Calculated properties

At the PET-MAD-S 1.6 (machine-learned potential) level, hexagonal NaS (space group No. 194) shows an energy per atom referenced to the P-62m structure of 662.0 meV/atom. According to PBE, tetragonal O<sub>3</sub>PbTi (+0.75% uniaxial strain along [110]) (remark: without LO-TO splitting) has a highest Γ-point phonon frequency of 748 1/cm. Experiment gives unstrained O3PbTi (tetragonal, P4mm) a highest zone-centre phonon of 794 cm⁻¹ (single crystal, A1(LO3) mode, Raman). According to PBEsol, PbZnSe2 (space group R-3m) (-1.2% biaxial strain in the (0001) plane) (remark: doubtful) has an electronic DOS in a window of about ±0.2 eV centered on the Fermi energy of 0.061 states/eV per atom. At the HSEsol level, InAlN2 (space group P3m1) shows a calculated energy gap of 2.05 eV. As measured, Al0.5In0.5N (alloy, wurtzite, P63mc) has an optical gap of 2.56 eV (film, sputtered on sapphire, degenerate n-type 10^20-10^21 cm-3, Burstein-Moss shifted). At the PBEsol level, In3Ga2AlN6 (space group P3m1) (+1.5% uniaxial strain along [11-20]) (remark: doubtful: the gap is so narrow that the bands may be crossed or inverted) shows a calculated energy gap of 0.13 eV. At the PBEsol level, B2 AuLu (on the lattice of YAu) shows a bulk modulus B of 80 GPa. At the non-SCC DFTB (tight binding) level, 2H-SiC (space group P63mc) (started as wurtzite) shows a Debye temperature from elastic wave velocities of 1146 K. Experimentally, SiC (3C, F-43m) has a Debye temperature of 1200 K. At the revPBE level, fluorite-type CoSi<sub>2</sub> (-1% biaxial strain in the (001) plane) shows an atomic volume of 12.9 Å^3/atom. In experiments on unstrained CoSi2 (Fm-3m), the volume is 12.87 Å³/atom (diffraction). According to PBE, rhombohedral Se<sub>2</sub>Te<sub>5</sub>Zn<sub>7</sub> (space group No. 160) has an atomic volume of 27.8 Å^3/atom. According to PBE, CuGaO2 (space group P3m1) (at 6 GPa) (remark: doubtful: the average over energy may be far from the value at the Fermi level itself, and can even change the other way) has an electronic DOS in a window of about ±0.2 eV centered on the Fermi energy of 0.415 states/eV per atom. At the PBEsol level, trigonal CdHgMgS<sub>3</sub> (space group No. 156) shows a harmonic mean of the directional hole effective masses of 0.257 mₑ, an isotropic shear modulus μ (Hill approximation) of 17.01 GPa, a VRH Young's modulus of 46.61 GPa, an elastic constant C<sub>11</sub> of 89.50 GPa and an elastic constant C<sub>12</sub> of 49.35 GPa. At the GFN1-xTB (tight binding) level, Ga4P3Sb (space group Amm2) shows a Debye temperature from elastic wave velocities of 320.6 K. According to PBEsol, rhombohedral AlO<sub>3</sub>Sc (space group No. 161) (at 2.5 GPa) has a lowest q = 0 optical phonon frequency ν<sub>opt</sub> (minus sign if imaginary) of 238.7 1/cm. At the SevenNet-l3i5 (machine-learned potential) level, rhombohedral CIn<sub>2</sub>Te (space group No. 160) (-0.75% uniaxial strain along [0001]) shows an energy relative to the unstrained structure of 0.317 meV/atom and a uniaxial stress (tension positive) of -0.547 GPa. At the HSE06 level, trigonal IPTi (space group No. 156) (at 1 GPa) shows a calculated minimum direct band gap of 1.546 eV. According to PBEsol, monoclinic NbO<sub>6</sub>RuSr<sub>2</sub> (space group No. 12) (+2% uniaxial strain along [010]) has an atomic volume of 12.5 Å^3/atom.